First-principles data

| Crystal | Symmetry | Case | measured | Method | Remark | Result |
|---|---|---|---|---|---|---|
| Bi$_{2}$Sb$_{3}$GaTe$_{9}$ | #8 | - | - | r2SCAN+D4 | doubtful: the gap is so narrow that the bands may be crossed or inverted | calculated direct band gap 0.464 eV |
| CaZrO$_{3}$ | #161 | - | - | HSEsol | - | calculated direct band gap 6.091 eV |
| BaTiO3 | P21/m | - | BaTiO3 (P4mm): smallest direct gap 3.05 eV (298 K, optical absorption) | r2SCAN meta-GGA | - | calculated direct band gap 4.213 eV |
| IrInO$_{4}$ | #13 | - | - | HSE06 hybrid DFT | doubtful | calculated direct band gap 0.288 eV |
| ordered Sn$_{0.5}$Ge$_{0.5}$O$_{2}$ | #109 | (110) slab, 9.2 Å film | - | HSE06 hybrid DFT | - | calculated direct band gap 3.622 eV |
| PbSnSSe | #8 | - | - | DFT-LDA | - | calculated direct band gap 0.158 eV |
| LaPbSbO$_{6}$ | #149 | (11$\bar{2}$0) slab, 8.2 Å film | - | HSE06 hybrid DFT | - | calculated direct band gap 3.119 eV |
| RhTeBr | #156 | freestanding sheet, 3 layers | - | r2SCAN+D3(BJ) | doubtful: the gap is so narrow that the bands may be crossed or inverted | calculated direct band gap 0.458 eV |
| Mg$_{2}$Al$_{2}$S$_{3}$Te$_{2}$ | #164 | freestanding sheet, 2 layers | - | rVV10 | - | calculated direct band gap 2.557 eV |
| CsLuTe$_{2}$ | #166 | (11$\bar{2}$0) slab, 6.6 Å film | - | HSE06 hybrid DFT | - | calculated direct band gap 1.961 eV |
| AgInTe$_{2}$ | #33 | (010) slab, 9.1 Å film | bulk AgInTe2 (I-42d): smallest direct gap 1.12 eV (300 K, absorption) | HSE06 hybrid DFT | - | calculated direct band gap 1.935 eV |
| CaZnOS | #186 | (11$\bar{2}$0) slab, 9.3 Å film | bulk CaZnOS (P63mc): band gap 3.7 eV (experimental value quoted from Sambrook et al. 2007) | HSE06 hybrid DFT | - | calculated direct band gap 3.940 eV |
| HgF2 | Fm-3m | (110) surface, 3.9 Å film | - | GGA-PBEsol | - | calculated direct band gap 1.499 eV |
| MgBe$_{2}$P$_{2}$ | #164 | - | - | GGA-PBEsol | - | calculated direct band gap 2.675 eV |
| ordered Hf$_{0.6}$Zr$_{0.4}$Se$_{2}$ | #12 | - | - | HSE06+D3 | - | calculated direct band gap 1.254 eV |
| Hf$_{2}$TiS$_{5}$Se | #8 | - | - | HISS | - | calculated direct band gap 1.643 eV; orientationally averaged effective hole mass (harmonic average) 0.327 m_0 |
| SrLaAgSe$_{3}$ | #11 | (010) slab, 8.5 Å film | - | HISS+SOC | - | calculated direct band gap 2.811 eV |
| LaYO$_{4}$ | #8 | (010) slab, 4.0 Å film | - | HISS | - | calculated direct band gap 5.271 eV |
| Cu2HgGeS2Se2 | Fmm2 | (110) surface, 5.6 Å film | - | HSE06 hybrid DFT | - | calculated direct band gap 1.974 eV |
| In4P3Sb | - | (11-20) film, about 11 Å thick ({110} on the underlying cubic axes), with As for the outermost Sb | - | HSE12s | - | calculated direct band gap 1.392 eV |
| RaAs$_{2}$O$_{6}$ | #162 | - | - | HISS+SOC | - | calculated direct band gap 6.371 eV |
| GaAl2B2N5 | Imm2 | (010) surface, 21.4 Å film | - | mTASK | doubtful: the result may have an error that comes from the set-up or the analysis | calculated direct band gap 3.447 eV |
| RaBiO2I | Cmcm | (100) surface, 6.2 Å film | - | HSE06 hybrid DFT | - | calculated direct band gap 3.559 eV |
| AuO | #88 | - | - | HSE06 hybrid DFT | - | calculated direct band gap 1.485 eV |